orthorhombic SnGeSi<sub>2</sub>O<sub>8</sub> (Imm2) by AM05 => mean atomic volume 9.4 Å^3/atom
rhombohedral Mg<sub>3</sub>Zn<sub>4</sub>O<sub>7</sub> (R3m), R3m order with 43% unlike pairs by rigid-ion Morse (force field) => mean atomic volume 11.8 Å^3/atom
monoclinic YNbO<sub>4</sub> (P2<sub>1</sub>/c) by PBE => mean atomic volume 13.3 Å^3/atom [observed: YNbO4 (C2/c): volume = 12.36 Å³/atom (diffraction)]
BiSbSeTe2 (R3m), +2.4% biaxial strain in the (0001) plane by PBE+D3(BJ) => mean atomic volume 31.3 Å^3/atom
orthorhombic MoGa<sub>4</sub> (Immm), at 8 GPa by PBEsol => mean atomic volume 15.8 Å^3/atom
alpha-ThSi2-type CaSi<sub>2</sub> by r2SCAN => mean atomic volume 20.5 Å^3/atom [observed: CaSi2 (P-3m1): volume = 22.25 Å³/atom (diffraction)]
HfTi3O8 (Immm), +1.5% biaxial strain in the (001) plane by GFN1-xTB (tight binding) => mean atomic volume 9.9 Å^3/atom
monoclinic La<sub>2</sub>YScO<sub>6</sub> (Pm) by PBE => mean atomic volume 16.8 Å^3/atom
trigonal Ag<sub>5</sub>Cu<sub>2</sub>Al<sub>5</sub> (P3m1) by rev-vdW-DF2 => mean atomic volume 15.9 Å^3/atom
rhombohedral Al<sub>8</sub>C<sub>3</sub>N<sub>4</sub> (R-3m), at 5 GPa by PBE => mean atomic volume 11.0 Å^3/atom [observed: Al8C3N4 (R-3m) at ambient pressure: volume = 10.93 Å³/atom (diffraction)]
trigonal In<sub>2</sub>SeS (P-3m1) by LDA => mean atomic volume 26.8 Å^3/atom
tetragonal Co<sub>3</sub>NiSi<sub>8</sub> (I4/mmm), +0.75% biaxial strain in the (001) plane by GFN1-xTB (tight binding) => mean atomic volume 13.9 Å^3/atom
trigonal Se (P3<sub>1</sub>21), -1.5% biaxial strain in the (0001) plane by revPBE+D3(BJ) => mean atomic volume 23.5 Å^3/atom [observed: unstrained Se (P3121): volume = 27.26 Å³/atom (diffraction)]
PtNi3Si4 (Pm) by r2SCAN => mean atomic volume 12.7 Å^3/atom
Ta3W4Ag (Pm) by PET-OMat-S (machine-learned potential) => mean atomic volume 17.0 Å^3/atom
tetragonal TiWRu<sub>2</sub> (P4/mmm), -4.5% biaxial strain in the (001) plane by MACE-MPA-0 (machine-learned potential) => mean atomic volume 13.9 Å^3/atom
rocksalt GaN (Fm-3m) by revPBE => mean atomic volume 9.9 Å^3/atom [observed: GaN (P63mc): volume = 11.52 Å³/atom (diffraction)]
half-Heusler TiPtGe by rSCAN => mean atomic volume 17.5 Å^3/atom
hexagonal LuGaO<sub>3</sub> (P6<sub>3</sub>/mmc), -1.6% biaxial strain in the (11-20) plane by PET-MAD-S 1.6 (machine-learned potential) => mean atomic volume 11.7 Å^3/atom
zincblende BP, +0.75% biaxial strain in the (001) plane by PBEsol => mean atomic volume 11.9 Å^3/atom [observed: unstrained BP (F-43m): volume = 11.68 Å³/atom (diffraction)]
33R-SiC, -1% uniaxial strain along [1-100] by PET-MAD-S 1.6+D3(BJ) (machine-learned potential) => mean atomic volume 10.2 Å^3/atom [observed: unstrained SiC (P3m1): volume = 10.34 Å³/atom (diffraction)]
monoclinic BaMnAsCl (Cm) by vdW-DF-C09 => mean atomic volume 27.7 Å^3/atom
ScB7P8 (Pmm2) by PBE+D3(BJ) => mean atomic volume 15.5 Å^3/atom
MgZn2-type ScFe<sub>2</sub> by MACE-MPA-0 (machine-learned potential) => mean atomic volume 14.4 Å^3/atom [observed: ScFe2 (Fd-3m): volume = 14.53 Å³/atom (diffraction)]
VGaC₂ (P6₃mc, no. 186) by RPBE => mean atomic volume 12.4 Å^3/atom
rhombohedral Li<sub>2</sub>Co<sub>3</sub>SbO<sub>8</sub> (R-3m) by PBEsol => mean atomic volume 9.7 Å^3/atom
trigonal GaSbP<sub>2</sub> (P3m1) by PET-OMat-S (machine-learned potential) => mean atomic volume 26.4 Å^3/atom
cubic Cu<sub>2</sub>NiSb (Fm-3m) by r2SCAN+rVV10 => mean atomic volume 13.7 Å^3/atom
monoclinic Pb<sub>6</sub>CdZnSe<sub>8</sub> (P2/m) by MACE-MPA-0 (machine-learned potential) => mean atomic volume 28.4 Å^3/atom
rhombohedral PbTiO<sub>3</sub> (R3m) by MACE-MPA-0 (machine-learned potential) => mean atomic volume 13.0 Å^3/atom [observed: PbTiO3 (P4mm): volume = 12.63 Å³/atom (diffraction)]
trigonal W<sub>4</sub>S<sub>5</sub>Se<sub>3</sub> (P3m1), -0.5% biaxial strain in the (0001) plane by GFN1-xTB (tight binding) => mean atomic volume 17.5 Å^3/atom
monoclinic Ta<sub>2</sub>Mo<sub>2</sub>S<sub>5</sub>Te<sub>3</sub> (Cm) by PBE+D3(BJ) => mean atomic volume 20.3 Å^3/atom